When Hf2S in P63/mmc (-0.75% biaxial strain in the (0001) plane) is calculated with DFT-PBEsol, the volume is 18.7 Å³/atom.
When Mg₂PN₃ in Cmc2₁ ((100) biaxial strain, ε = -1%) is calculated with DFT-r2SCAN, the volume is 10.6 Å³/atom. In experiments on unstrained Mg2PN3 (Cmc21), the volume is 10.87 Å³/atom (diffraction).
We ran DFT (LDA) on rock-salt magnesium telluride ((001) biaxial strain, ε = +1%) and found that its volume is 25.3 Å³/atom. In experiments on unstrained MgTe (P63mc), the volume is 32.42 Å³/atom (diffraction).
When Ge₂Si₃C₂ in R3m (pressurized to 4 GPa) is calculated with GFN1-xTB (tight binding), the volume is 15.8 Å³/atom.
When In₂AlNSb₂ in P3m1 (pressurized to 2 GPa) is calculated with DFT-r2SCAN, the volume is 25.1 Å³/atom.
When Sn2TaNbO7 in Cm (+1% uniaxial strain along [001]) is calculated with DFT-PBEsol, the volume is 13.9 Å³/atom.
When Pt3Mg in Cmmm is calculated with HSEsol+SOC, the volume is 14.8 Å³/atom. In experiments on Pt3Mg (P4/mmm), the volume is 14.00 Å³/atom (diffraction).
We ran rev-vdW-DF2 on RbAu₅ in P6/mmm and found that its volume is 22.1 Å³/atom. Experiment gives RbAu5 (P6/mmm) a volume of 21.30 Å³/atom (diffraction).
We ran r2SCAN-L on half-Heusler ZrCoAs ((001) biaxial strain, ε = +2.4%) and found that its volume is 17.0 Å³/atom.
We ran r2SCAN+D3(BJ) on ZnO in F-43m and found that its volume is 11.8 Å³/atom. When ZnO (P63mc) is measured, the volume is 11.90 Å³/atom (298 K, diffraction).
When Pt2Au in P-3m1 is calculated with HSE12, the volume is 15.8 Å³/atom.
We ran BLYP on YAlO₂S in P4mm and found that its volume is 15.3 Å³/atom.
We ran GFN1-xTB (tight binding) on Ga₇N₂P₂As₃ in R3m ((0001) biaxial strain, ε = -0.75%) and found that its volume is 20.1 Å³/atom.
When NiMn in R3̄m is calculated with r2SCAN+rVV10, the volume is 12.0 Å³/atom. When NiMn (P4/mmm) is measured, the volume is 11.89 Å³/atom (diffraction).
We ran DFT-HSE06 on SrZn2P2 in I4/mmm and found that its volume is 20.2 Å³/atom.
When InGaO₃ II ((112̄0) biaxial strain, ε = +1.6%) is calculated with DFT-PBEsol, the volume is 11.8 Å³/atom. Measurements on unstrained InGaO3 (P63/mmc) find a volume of 11.42 Å³/atom (diffraction).
We ran DFT-HSE06 on MnNbAl in P6₃/mmc and found that its volume is 16.3 Å³/atom.
When Ru3AgCu2 in P4/mmm is calculated with r2SCAN+SOC, the volume is 13.6 Å³/atom.
When TaVGe₂Si₂ in C2/m is calculated with DFT-r2SCAN, the volume is 14.5 Å³/atom.
When Cd₆SSe₅ in P3m1 is calculated with AM05, the volume is 28.1 Å³/atom.
We ran rVV10 on Hf₂SiPTe₂ in P4̄m2 and found that its volume is 23.0 Å³/atom.
When ε-InSe in P-6m2 (+2.4% biaxial strain in the (0001) plane) is calculated with rev-vdW-DF2, the volume is 30.7 Å³/atom.
When Cs₂Rb₂AuI₃ in Cmmm is calculated with DFT-r2SCAN, the volume is 52.6 Å³/atom.
When MgZnS₂ in Pna2₁ ((001) biaxial strain, ε = -0.5%) is calculated with DFT-r2SCAN, the volume is 21.0 Å³/atom.